Task: estimate the rev-vdW-DF2 result for CoCl3 (R-3, no. 148).
Answer: C33 29.11 GPa, C44 6.09 GPa and isotropic Poisson ratio (VRH) 0.263

Q: What does GGA-PBEsol give for RhAgIr6 (P4/mmm, no. 123)?
A: The C33 is 491.4 GPa, the C44 is 181.8 GPa, the isotropic Poisson ratio (VRH) is 0.288, the speed of sound (longitudinal, polycrystalline) is 5.243 km/s, the polycrystalline transverse sound velocity is 2.862 km/s and the Debye temperature from elastic wave velocities is 392.0 K.

Task: estimate the GGA-PBEsol result for Ti8PdAuZn2 (I4/mmm, no. 139).
Answer: C33 156.1 GPa, C44 101.9 GPa, isotropic Poisson ratio (VRH) 0.320, speed of sound (longitudinal, polycrystalline) 5.442 km/s, polycrystalline transverse sound velocity 2.801 km/s and Debye temperature from elastic wave velocities 371.7 K

Q: What does GGA-PBEsol give for Sc2O3 (P63/mmc, no. 194)?
A: The C33 is 246.3 GPa, the C44 is 80.00 GPa, the isotropic Poisson ratio (VRH) is 0.324, the speed of sound (longitudinal, polycrystalline) is 8.380 km/s, the polycrystalline transverse sound velocity is 4.278 km/s and the Debye temperature from elastic wave velocities is 622.0 K.
Experiment gives Sc2O3 (Ia-3) a Poisson's ratio of 0.288 (polycrystal, 99.8% dense, ultrasonic pulse-echo), a longitudinal speed of sound of 8.803 km/s (polycrystal, 99.8% dense, ultrasonic pulse-echo) and a transverse speed of sound of 4.8 km/s (at room temperature, by ultrasonic pulse-echo, on a polycrystal).